LaAlO3 [P3m1] / PBE+D3(BJ) / V/N: 13.2 Å^3/atom; vs experiment: LaAlO3 (Pm-3m): volume 11.08 Å³/atom (diffraction)
PtPdSe3S [P21] / PBEsol / calculated lowest direct bandgap: 0.648 eV